| Compound | Symmetry | Method | Remark | Result | measured |
|---|---|---|---|---|---|
| Nb₉O₂₁(PO₄) | C2 | r2SCAN | - | atomic volume 13.4 Å³/atom | Nb9O21(PO4) (I-4): volume 13.31 Å³/atom (diffraction) |
| Rb₃Rh₂H₉ | P6₃/mmc | r2SCAN | - | density-of-states mass of conduction electrons 2.5 m_0; 300 K effective density of conduction-band states NC 1e+20 cm⁻³; E_CB2 − E_CB1 0.24 eV; m*_DOS,h 20 m_0; effective density of states at the valence band edge at 300 K 2.3e+21 cm⁻³; E(VB) − E(VB−1) 0.00 eV | - |
| CsYb₃Se₄ | P6₃/mmc | r2SCAN+rVV10 | - | worst-axis ρ0λ 888 ×10⁻¹⁶ Ω m²; current spin polarization -100 % | - |
| CaSn(PO₄)₂ | C2/c | r2SCAN | - | bulk modulus K 77 GPa | - |
| HfNiCuIn | P-3m1 | r2SCAN | - | atomic volume 16.1 Å³/atom | - |
| Ba4S3 | R-3m | r2SCAN+rVV10 | - | D(EF) 0.29 per eV per atom | - |
| CaPt₂Ga | R-3m | r2SCAN | - | Fermi-level density of states g(EF) in the presence of SOC 0.41 per eV per atom | - |
| Pa₃N₄Se | P4/mmm | r2SCAN | - | worst-axis ρ0λ 148 ×10⁻¹⁶ Ω m²; current spin polarization 100 % | - |
| Mg₂Pt₈As | P4/mmm | r2SCAN | - | modulus of rigidity (G) 77.0 GPa; tensile modulus 205 GPa; Poisson's ratio ν 0.33; D_calc 16.3 g/cc; inverse volume compressibility 202 GPa; elastic anisotropy (universal index) 0.36 | - |
| Sr3Ni4Zn2 | C2/m | r2SCAN | - | formation energy -0.12 eV per atom | - |
| strontium tantalum oxynitride | C222₁ | r2SCAN | - | formation energy -2.68 eV per atom | - |
| YZr | Cmcm | r2SCAN | - | formation energy 0.07 eV per atom | - |
| SrYO(BO₃) | Pnma | HSE06 | - | calculated band gap Eg 5.90 eV | - |
| strontium hexafluorogermanate | Fm-3m | r2SCAN | - | bulk modulus K 55 GPa | - |
| C₈H₆Cd₂I₄N₄ | P2₁/c | r2SCAN+rVV10 shifted to the HSE06 gap | - | static refractive index n(0) 2.07; high-frequency relative permittivity 4.27; refractive index at a wavelength of 589 nm 2.19; static electronic birefringence 0.131; 589 nm birefringence 0.165; optical absorption edge at 1 μm⁻¹ (direct transitions only) 2.39 eV | - |
| Sr2Zn3InGe4 | P-4m2 | r2SCAN | - | worst-axis ρ0λ 328 ×10⁻¹⁶ Ω m² | - |
| demicheleite-(Br) (bismuth sulfobromide) | Pnma | r2SCAN+rVV10 | - | bulk modulus K 26 GPa | - |
| Sc₃BiPO | P2₁/m | r2SCAN | - | electric field gradient (EFG) Vzz at bismuth nuclei 17.3 ×10²¹ V/m²; Bi quadrupolar asymmetry parameter ηQ 0.76; magnitude of the Bi quadrupole coupling constant 176 MHz; highest Bi NQR frequency 28.0 MHz; electric field gradient (EFG) Vzz at phosphorus nuclei 0.87 ×10²¹ V/m²; P quadrupolar asymmetry parameter ηQ 0.65 | - |
| Fe₂Te₃Se | Pm | r2SCAN | - | net magnetic moment μ 0.00 Bohr magnetons per atom | - |
| Tl₂NiCl₂F₂ | C2/m | r2SCAN+U+rVV10 | - | maximum spin moment within an atomic sphere 1.67 μ_B | - |
| Pd₈As₂P | C2/m | r2SCAN | - | Bader partial charge averaged over Pd sites -0.04 e; Bader partial charge averaged over As sites 0.15 e; Bader partial charge averaged over P sites 0.03 e | - |
| Y₄PdAg₂Ga | R-3m | r2SCAN | - | closest Y–Pd contact distance 3.04 Å; closest Y–Ag contact distance 3.05 Å; closest Y–Ga contact distance 3.12 Å | - |
| Pd₈Al₂Sn | C2/m | r2SCAN | - | elastic tensor component C11 202 GPa; elastic tensor component C12 138 GPa; elastic tensor component C13 115 GPa; elastic tensor component C22 216 GPa; elastic tensor component C23 146 GPa; elastic tensor component C33 230 GPa | - |
| Ti₃Rh₁₂Sn | P4/mmm | r2SCAN | - | ⟨V_Bader⟩(Ti) 8.9 Å3; ⟨V_Bader⟩(Rh) 15.6 Å3; ⟨V_Bader⟩(Sn) 14.1 Å3 | - |
| CaCrO(AsO₄) | C2/c | r2SCAN+U | elastically unstable | elastic tensor component C44 31.7 GPa; elastic tensor component C55 78.0 GPa; elastic tensor component C66 36.4 GPa; elastic tensor component C15 33.0 GPa; elastic tensor component C25 0.6 GPa; elastic tensor component C35 -22.5 GPa | - |
| Tl3VSe2S2 | Fmm2 | r2SCAN+rVV10 shifted to the HSE06 gap | - | refractive index at 589 nm for light polarized along a 3.31; b-axis refractive index at 589 nm 3.56; n (E ∥ c, λ = 589 nm) 3.40 | - |
| ScPd2AuZn2 | P-3m1 | r2SCAN | - | absorption cross section per particle volume (C_abs/V) for a small sphere immersed in water, 400 to 700 nm 24 μm²/μm³; absorption cross section per particle volume (C_abs/V) for a small sphere immersed in water, 700 to 1350 nm 4.5 μm²/μm³ | - |
| La₃Ni₂Ga₄ | C2/m | r2SCAN | - | occupation n_4s per Ga atom 1.2; occupied Ga 4s band centre relative to EF -6.23 eV; occupation n_4p per Ga atom 2.2; occupied Ga 4p band centre relative to EF -2.01 eV | - |
| Ba3AgIn2 | Cmmm | r2SCAN | - | ε2^inter(3 eV) 7.3; ε2^inter(5 eV) 3.7 | - |
| NiAlCrO₄ | P4₁22 | r2SCAN+U | - | electron eff. mass (ab plane) 2.0 m_0; conduction-band effective mass along c 1.8 m_0 | - |
| SrAg₆Si₂ | P4/mmm | r2SCAN | - | elastic tensor component C11 135 GPa; elastic tensor component C12 41.0 GPa; elastic tensor component C13 77.5 GPa; elastic tensor component C33 118 GPa; elastic tensor component C44 48.6 GPa; elastic tensor component C66 20.9 GPa | - |
| Tl₃Tb₂ErSe₆ | C2/m | r2SCAN+rVV10 | - | E(VB) − E(VB−1) 1.01 eV | - |